At the DFT-PBEsol level, cubic Mg₃Pd₃As₄ (space group P-43m) (+1.6% uniaxial strain along [111], other dimensions held) shows a density of states within about 0.2 eV of the Fermi energy of 0.539 states/eV per atom, a strain energy per atom of 1.677 meV per atom and a uniaxial tensile stress (negative in compression) of 1.634 GPa.
According to SevenNet-l3i5 (machine-learned potential), orthorhombic HfTi₂NbSi₈ (space group Amm2) (+3% biaxial strain in the (001) plane) has a strain energy per atom of 22.43 meV per atom and an average in-plane stress (tensile positive) of 7.723 GPa.
At the HSE06+D3(BJ)-ATM level, AlN (on the lattice of GaN) shows a calculated min. direct gap of 4.514 eV. In experiments on unstrained AlN (wurtzite, P63mc), the band gap is 6.2 eV (298 K).
At the DFT (LDA) level, monoclinic TaSSe (space group P2₁/m) shows a density of states within about 0.4 eV of the Fermi energy of 0.457 states/eV per atom.
According to DFT (LDA), MgNiZn (space group Imma) (at 12 GPa) has a mean atomic volume of 12.6 Å^3/atom.
At the rev-vdW-DF2 level, rhombohedral MnSnCl₆ (space group R3) (+1% biaxial strain in the (0001) plane) shows a magnetic moment per atom of 0.62 μB per atom.
At the DFT-PBEsol level, γ-Li₃VO₄ shows a formation energy of -2.43 eV atom⁻¹.
According to GLLB-SC, trigonal ordered Ge₀.₅Si₀.₅C (space group P3m1) has a hole effective mass (harmonic mean over directions) of 0.549 m0.
At the PET-OMat-S (machine-learned potential) level, wurtzite AlSb (space group P6₃mc) (+2% biaxial strain in the (10-10) plane) shows a strain energy per atom of 7.155 meV per atom and an average in-plane stress (tensile positive) of 1.841 GPa.
At the DFT-r2SCAN level, TaNi2 (space group I4/mmm) shows a mean atomic volume of 12.9 Å^3/atom. Measurements on TaNi2 (I4/mmm) find a volume of 13.23 Å³/atom (diffraction).
At the DFT-r2SCAN level, B2 TmMg (space group Pm-3m) shows a calculated bandgap of 0.00 eV.
At the vdW-DF level, tetragonal BaPdNiAs₂ (space group I-4m2) shows a formation energy of -0.67 eV atom⁻¹.
According to WC, hexagonal WSiC₂ (space group P6₃mc) has a density of states within about 0.2 eV of the Fermi energy of 0.477 states/eV per atom.
At the DFT-PBE level, tetragonal ScAuGe (space group P4₂22) shows a formation energy of -0.32 eV atom⁻¹.
According to DFT-r2SCAN, Sn3S2Se (space group P-3m1) has a mean atomic volume of 25.3 Å^3/atom.
At the PET-OMat-S (machine-learned potential) level, tetragonal Ba₃HfSn₂O₉ (space group P4/mmm) shows a mean atomic volume of 14.7 Å^3/atom.